Computed values

LuCsTe2 (P63/mmc), Y(Lu), substitution level 1/8 by HSEsol => theoretical widest band gap in the vicinity of the Fermi level 1.891 eV, theoretical occupied-unoccupied gap 1.891 eV
scandium(III) sulfide (Fddd), Si(S) (site 2 of 2), substitution level 1/24 by DSH => theoretical widest band gap in the vicinity of the Fermi level 1.313 eV, theoretical occupied-unoccupied gap 1.313 eV, total spin moment per cell 2 Bohr magnetons, largest local spin magnetic moment μ_spin 0.434 Bohr magnetons [experiment: undoped Sc2S3 (Fddd): band gap = 2.8 eV]
Ba5P4 (Cmce), K substituting for Ba (14-fold site), 1 in 20 by HSE06 => theoretical widest band gap in the vicinity of the Fermi level 1.583 eV, theoretical occupied-unoccupied gap 0.000 eV
zinc tungstate (P2/c), Te(Zn), substitution level 1/4 by r²SCAN => theoretical widest band gap in the vicinity of the Fermi level 2.542 eV, theoretical occupied-unoccupied gap 0.000 eV
Ba3NiO4 (R-3c), As substituting for Ni, 1 in 4 by HSE06 => theoretical widest band gap in the vicinity of the Fermi level 0.920 eV, theoretical occupied-unoccupied gap 0.838 eV, total spin moment per cell 5 Bohr magnetons, largest local spin magnetic moment μ_spin 1.536 Bohr magnetons
TiSn3S6Se2 (R-3m), Cl substituting for Se, 1 in 4 by HSE06 => theoretical widest band gap in the vicinity of the Fermi level 1.096 eV, theoretical occupied-unoccupied gap 0.000 eV
CuNaRbP (P21/m) by r²SCAN => theoretical widest band gap in the vicinity of the Fermi level 1.041 eV, theoretical occupied-unoccupied gap 1.041 eV
Ru2SrO6 (P-31m) by HSE06 => theoretical widest band gap in the vicinity of the Fermi level 0.269 eV, theoretical occupied-unoccupied gap 0.269 eV [experiment: band gap = 0.4 eV (single crystal, 10 K, Ru L3 RIXS)]
AgMgP (F-43m) by HSE06 => theoretical widest band gap in the vicinity of the Fermi level 0.808 eV, theoretical occupied-unoccupied gap 0.808 eV
Ag4TeO4S (P213) by LDA => theoretical widest band gap in the vicinity of the Fermi level 0.885 eV, theoretical occupied-unoccupied gap 0.885 eV
CsNaMg2Sb2 (P4mm), neutral Sb vacancy (site 2 of 2), 24-atom cell by mBEEF => theoretical widest band gap in the vicinity of the Fermi level 0.696 eV, theoretical occupied-unoccupied gap 0.000 eV
Sr4SSe3 (P2/c), Te substituting for Se (site 3 of 3), 1 in 12 by HSE06 => theoretical widest band gap in the vicinity of the Fermi level 3.034 eV, theoretical occupied-unoccupied gap 3.034 eV
monoclinic yttrium niobate, Cd(Y), substitution level 1/4 by r2SCANh (remark: doubtful: the moment doesn't fit the electron count, so bands are partly filled on this k-mesh) => theoretical widest band gap in the vicinity of the Fermi level 4.532 eV, theoretical occupied-unoccupied gap 0.000 eV, total spin moment per cell 0.750 Bohr magnetons, largest local spin magnetic moment μ_spin 0.074 Bohr magnetons [experiment: undoped YNbO4 (C2/c): band gap = 4.4 eV (transmittance)]
gadolinium pyrosilicate (P21/c), neutral Va(O) (site 4 of 4), 44-site supercell by PBEsol => theoretical widest band gap in the vicinity of the Fermi level 1.496 eV, theoretical occupied-unoccupied gap 1.496 eV
Sn2Hf3S2Se8 (P-3m1) by HISS => theoretical widest band gap in the vicinity of the Fermi level 1.094 eV, theoretical occupied-unoccupied gap 1.094 eV
O1-nickel dioxide, Br(O), 8.33% Br-doped by HSE06+D3(BJ) => theoretical widest band gap in the vicinity of the Fermi level 0.829 eV, theoretical occupied-unoccupied gap 0.000 eV, total spin moment per cell 1 Bohr magnetons, largest local spin magnetic moment μ_spin 0.549 Bohr magnetons
ZnCd2SSe2 (Pm) by HSE06 => theoretical widest band gap in the vicinity of the Fermi level 1.665 eV, theoretical occupied-unoccupied gap 1.665 eV
SiC2N4 (Pn-3m), Au(Si), substitution level 1/8 by PBEsol => theoretical widest band gap in the vicinity of the Fermi level 3.719 eV, theoretical occupied-unoccupied gap 0.069 eV
AlAsSe3 (C2/m), neutral Va(Al), 30-site supercell by r2SCAN+rVV10 => theoretical widest band gap in the vicinity of the Fermi level 0.814 eV, theoretical occupied-unoccupied gap 0.049 eV
Zn3CdMg2O6 (Pm), neutral Va(Mg) (site 1 of 2), 24-site supercell by r2SCAN+D3(BJ)-ATM => theoretical widest band gap in the vicinity of the Fermi level 1.233 eV, theoretical occupied-unoccupied gap 0.000 eV
SrMgZn2F8 (Cmmm) by LDA => theoretical widest band gap in the vicinity of the Fermi level 4.848 eV, theoretical occupied-unoccupied gap 4.848 eV
K2CdSn (Cmcm), Ge substituting for Sn, 1 in 8 by r2SCAN0 => theoretical widest band gap in the vicinity of the Fermi level 0.983 eV, theoretical occupied-unoccupied gap 0.983 eV
MoLi3O3F3 (R3), neutral Va(Mo), 40-site supercell by HISS => theoretical widest band gap in the vicinity of the Fermi level 6.292 eV, theoretical occupied-unoccupied gap 6.292 eV
1T-PtS2 (P-3m1) by HSE06+D3(BJ) (remark: doubtful: it relaxed to a cell whose proportions differ from the given one's by over 8%) => theoretical widest band gap in the vicinity of the Fermi level 0.620 eV, theoretical occupied-unoccupied gap 0.620 eV [experiment: band gap = 0.95 eV (layer-type structure)]
Al3InP2As2 (P1), Si(P) (next to 3 Al and 1 In), substitution level 1/12 by HSE06 => theoretical widest band gap in the vicinity of the Fermi level 1.593 eV, theoretical occupied-unoccupied gap 0.000 eV
PbRhZrLi (F-43m) by r2SCANh => theoretical widest band gap in the vicinity of the Fermi level 1.789 eV, theoretical occupied-unoccupied gap 1.789 eV
Cu2CaGeS4 (I-42m), Cl(S), substitution level 1/16 by HSE06 => theoretical widest band gap in the vicinity of the Fermi level 1.017 eV, theoretical occupied-unoccupied gap 0.859 eV, total spin moment per cell 1 Bohr magnetons, largest local spin magnetic moment μ_spin 0.207 Bohr magnetons
InGa4Al3Sb8 (Cm), Se substituting for Sb (site 2 of 8), 1 in 24 by r²SCAN => theoretical widest band gap in the vicinity of the Fermi level 0.449 eV, theoretical occupied-unoccupied gap 0.000 eV
Tl2CaO4 (Cmcm), In(Tl), substitution level 1/12 by TPSSh => theoretical widest band gap in the vicinity of the Fermi level 0.829 eV, theoretical occupied-unoccupied gap 0.829 eV
CdAg4Ge2S7 (Cc), As(S) (site 2 of 7), substitution level 1/14 by HSE06 => theoretical widest band gap in the vicinity of the Fermi level 0.806 eV, theoretical occupied-unoccupied gap 0.806 eV, total spin moment per cell 1 Bohr magnetons, largest local spin magnetic moment μ_spin 0.312 Bohr magnetons
orthorhombic barium disilicide, Cl(Si) (site 1 of 3), 3.12% Cl-doped by HSE06 => theoretical widest band gap in the vicinity of the Fermi level 0.740 eV, theoretical occupied-unoccupied gap 0.740 eV, total spin moment per cell 1 Bohr magnetons, largest local spin magnetic moment μ_spin 0.118 Bohr magnetons [experiment: undoped BaSi2 (Pnma): band gap = 1.3 eV]
SnZnAsSb (Cc), Hg(Zn), substitution level 1/8 by revM11 => theoretical widest band gap in the vicinity of the Fermi level 3.845 eV, theoretical occupied-unoccupied gap 3.845 eV